DFT results

Experimentally, unstrained Ti3Au (Pm-3n) has a volume of 16.54 Å³/atom (diffraction).
Task: estimate the PET-MAD-S 1.6 (machine-learned potential) result for beta-Ti3Au (+0.8% (001) biaxial strain).
Answer: volume 17 Å³/atom